Computed values

With HSE06 hybrid DFT, we obtain for MgGeP2 [I-42d] a calculated band gap of 2.1 eV. In the lab, MgGeP2 (sphalerite, F-43m) shows a band gap of 2.0 eV.
Calculations on thallium tetrachloroaurate [C2/c, No. 15] with an optimally tuned hybrid with spin-orbit coupling yield a calculated band gap of 3.0 eV.
Calculations on TiNaON [Pmmn, No. 59] with HSE06 hybrid DFT yield a calculated band gap of 1.5 eV.
With r2SCAN meta-GGA, we obtain for Pb₂Rh₃S₂ [R3̄m, No. 166] a calculated band gap of 0.0 eV.
Calculations on tetragonal lutetium pyrogermanate with r2SCAN meta-GGA yield a calculated band gap of 4.4 eV.
Calculations on TaBiSrBaO₆ [P2₁, No. 4] with HSE06 hybrid DFT yield a calculated band gap of 4.9 eV.
Calculations on strontium hydride iodide [P4/nmm, No. 129] with HSE06 hybrid DFT yield a calculated band gap of 4.1 eV.
With GW (G₀W₀@HSE06), we obtain for LiAsF6 [R-3] (start: HSE06) a calculated band gap of 12.0 eV.
With r2SCAN meta-GGA, we obtain for HoNiSb [F-43m] (remark: 4f levels left out) a calculated band gap of 0.4 eV. In the lab, it shows a band gap of 0.15 eV (thermal activation gap).
With DFT (PBE), we obtain for FeVP [F4̄3m, No. 216] a calculated band gap of 0.3 eV.
With HSE06 hybrid DFT, we obtain for Na3PO3Se [R3c] a calculated band gap of 5.0 eV.
Calculations on Ca2SnS4 [Pnma] with r2SCAN+rVV10 yield a calculated band gap of 2.8 eV. Experimentally, Ca2SnS4 (orthorhombic) has a band gap of 2.32 eV.